Compound	Space group	System	experiment	Functional	Result
NaAuBaTeSe	P2, no. 3	-	-	AM05	calculated direct gap E<sub>g</sub>,dir 2.360 eV
ilmenite ZnSnO<sub>3</sub>	-	+2.4% uniaxial strain parallel to [0001]	unstrained ZnSnO3 (R-3): optical gap 3.7 eV (at an unstated temperature, by optical absorption)	r2SCAN+rVV10	calculated direct gap E<sub>g</sub>,dir 2.243 eV
La<sub>2</sub>Br<sub>4</sub>ICl	Amm2, no. 38	applied [010]–[100] shear of +3.6%	-	M05	calculated direct gap E<sub>g</sub>,dir 4.346 eV
CaSnO<sub>3</sub>	Imma, no. 74	-	-	r2SCAN50+SOC	calculated direct gap E<sub>g</sub>,dir 7.470 eV
CdGaSbSe	R3m, no. 160	-3% biaxial strain parallel to (0001), zero out-of-plane strain	-	r2SCAN0	calculated direct gap E<sub>g</sub>,dir 1.842 eV
YCuSnSe<sub>2</sub>S	Cc, no. 9	+2.4% biaxial strain parallel to (100), zero out-of-plane strain	-	PBEsol	calculated direct gap E<sub>g</sub>,dir 1.192 eV
SrCa<sub>2</sub>P<sub>2</sub>	P-3m1, no. 164	-	-	DSH	calculated direct gap E<sub>g</sub>,dir 3.168 eV
Cs<sub>2</sub>TeS<sub>2</sub>	Cmc2<sub>1</sub>, no. 36	-	-	HLE16	calculated direct gap E<sub>g</sub>,dir 1.748 eV
B2PAs	Pmc21	+1.2% biaxial strain in the (001) plane	-	rSCAN	calculated direct gap E<sub>g</sub>,dir 1.248 eV
Tl2HgSiSe4	I-42m	at 1 GPa	-	HSE06	calculated direct gap E<sub>g</sub>,dir 1.364 eV
chalcopyrite AgInTe<sub>2</sub>	-	-0.8% (100) biaxial strain	unstrained AgInTe2 (I-42d): smallest direct gap 1.12 eV (300 K, absorption)	M11	calculated direct gap E<sub>g</sub>,dir 5.050 eV
Ba<sub>2</sub>HgTe<sub>2</sub>F<sub>2</sub>	P-4m2, no. 115	-	-	PBE0	calculated direct gap E<sub>g</sub>,dir 2.555 eV; arithmetic mean of the Voigt and Reuss shear moduli 19.79 GPa; Hill Young's modulus E<sub>H</sub> 51.09 GPa; c<sub>11</sub> 79.18 GPa; c<sub>12</sub> 21.83 GPa; c<sub>13</sub> 31.55 GPa
Mg<sub>2</sub>ZnCdPt<sub>2</sub>O<sub>8</sub>	Imm2, no. 44	+0.5% uniaxial strain parallel to [010]	-	r²SCAN	calculated direct gap E<sub>g</sub>,dir 1.396 eV
Al<sub>3</sub>P<sub>2</sub>As	P-4m2, no. 115	at 3 GPa	-	DD-RSH-CAM	calculated direct gap E<sub>g</sub>,dir 2.145 eV
Rb<sub>5</sub>AuI<sub>4</sub>	I4/mmm, no. 139	at the lattice parameters of Cs<sub>5</sub>AuI<sub>4</sub>	-	PBEsol	calculated direct gap E<sub>g</sub>,dir 3.026 eV
HfSe<sub>2</sub>	Pbca, no. 61	-	HfSe2 (1T, P-3m1): smallest direct gap 2.02 eV (reflectivity)	MS-PBEl	calculated direct gap E<sub>g</sub>,dir 1.075 eV
MgZnO<sub>2</sub>	P-6m2, no. 187	-	MgZnO2 (alloy, P63mc): band gap 4.5 eV (film)	CAM-B3LYP	calculated direct gap E<sub>g</sub>,dir 6.915 eV
AsSeF	P2<sub>1</sub>/m, no. 11	-	-	r²SCAN	calculated direct gap E<sub>g</sub>,dir 1.902 eV
BeMn<sub>2</sub>O<sub>8</sub>	P-3m1, no. 164	-	-	HSE06+D3	calculated direct gap E<sub>g</sub>,dir 2.628 eV
Ca<sub>5</sub>Te<sub>3</sub>SSe	Cm, no. 8	at the lattice parameters of Sr<sub>5</sub>Te<sub>3</sub>SSe	-	optB88-vdW	calculated direct gap E<sub>g</sub>,dir 2.233 eV
alpha-B	R-3m, no. 166	+2.4% (0001) biaxial strain	B (amorphous): smallest direct gap 2.08 eV (298 K, onset of direct absorption, tentative assignment, 0.37 um film, optical absorption)	HISS	calculated direct gap E<sub>g</sub>,dir 3.209 eV
Cs<sub>2</sub>CaMgF<sub>6</sub>	Fm-3m, no. 225	-	-	HSE06	calculated direct gap E<sub>g</sub>,dir 9.484 eV
C<sub>2</sub>H<sub>2</sub>O<sub>4</sub>	P2<sub>1</sub>/c, no. 14	-	-	DD-PBE0	calculated direct gap E<sub>g</sub>,dir 7.679 eV
Mg<sub>2</sub>Cd<sub>5</sub>STe<sub>6</sub>	R3m, no. 160	-1.2% (0001) biaxial strain	-	PBEsol	calculated direct gap E<sub>g</sub>,dir 0.403 eV